Crystal; Space group; System; Theory; Remark; Result; experiment
orthorhombic LiCsSe; Cmcm, orthorhombic; -; PBEsol; -; "density ρ 3.225 g/cm^3; mean nearest-neighbour (NN) spacing 2.749 Å; lattice constant a 5.204 Å; cell length b 16.24 Å; unit-cell edge length c 5.332 Å; average of the 4 shortest interatomic distances from the Li site 2.510 Å"; -
trigonal lithium hexafluorohafnate; P-31m, trigonal; at 9 GPa; vdW-DF3-opt2; -; V/N 9.9 Å³ per atom; Li2HfF6 (P-31m) at ambient pressure: volume 11.06 Å³/atom (293 K, diffraction)
tetragonal SrKSb; P4/nmm, tetragonal; -; r2SCAN; -; median photon energy of the optical transitions 3.570 eV; -
tetragonal Ta7CaO9; P4/mmm, tetragonal; -; PBEsol; -; V/N 12.4 Å³ per atom; -
wolframite-type iron orthoniobate; -; +2% biaxial strain in the (001) plane; r2SCAN; -; "maximum first-shell bond length around niobium 2.207 Å; lattice strain perpendicular to the (001) planes -1.698 %"; -
CoAg; P3m1; on the lattice of CoCu; optB88-vdW; -; "density of states within about 0.2 eV of the Fermi energy 0.628 states/eV per atom; ⟨vF⟩ 4.201 10⁵ m/s; spin polarisation near the Fermi level -52.41 %; maximum atom-resolved spin moment 1.450 Bohr magnetons"; -
rhombohedral ZnPdPt2Mg4; R-3m, rhombohedral; -; PET-OMat-S (machine-learned potential); -; "Hill shear modulus 29.05 GPa; VRH Young's modulus 78.94 GPa; elastic stiffness coefficient c11 159.2 GPa; elastic stiffness coefficient c12 71.49 GPa; elastic stiffness coefficient c13 49.36 GPa; elastic stiffness coefficient c33 180.5 GPa"; -
Sc4GaN5; I-4m2; -; PBEsol; -; Debye temperature from elastic constants 490.9 K; -
WSe3; P-421m; -; SevenNet-0 (machine-learned potential); doubtful: it includes the strain energy of another functional's geometry; relative energy vs. the P4/mbm polymorph 273.8 meV atom⁻¹; -
orthorhombic IrRuLaAsP; C222, orthorhombic; -; PBEsol+DMFT; -; calculated VBM–CBM gap 0.00 eV; -
Ni3AuSn2; P6/mmm; -; PET-OMat-S (machine-learned potential); -; lowest zone-center optical phonon frequency (negative if imaginary) 56.37 cm^-1; -
trigonal BiRu2O6; P-31m, trigonal; +2% biaxial strain in the (0001) plane; r2SCAN; -; "lattice constant a 5.349 Å; unit-cell edge length c 4.604 Å; density ρ 7.382 g/cm^3; mean nearest-neighbour (NN) spacing 2.011 Å; minimum first-shell coordination distance d_min of O 1.965 Å; maximum first-shell bond length around oxygen 1.965 Å"; -
orthorhombic PdRb2F3Cl; Amm2, orthorhombic; -; PBEsol; -; V/N 22.2 Å³ per atom; -
tetragonal VTaTi2N2; P4mm, tetragonal; -1.5% biaxial strain in the (100) plane; MS1; -; "reflectance at 589 nm 54.36 %; index of refraction at 589 nm 2.804; k at 589 nm 3.179; index of refraction at 193 nm 1.692; k at 193 nm 2.366"; -
HgZn5STe3Se2; Pm; -; TASK; -; mh* (harmonic average over directions) 0.330 m_e; -
monoclinic Al3InN3P; Cm, monoclinic; -; WC; -; density of states within about 0.2 eV of the Fermi energy 0.118 states/eV per atom; -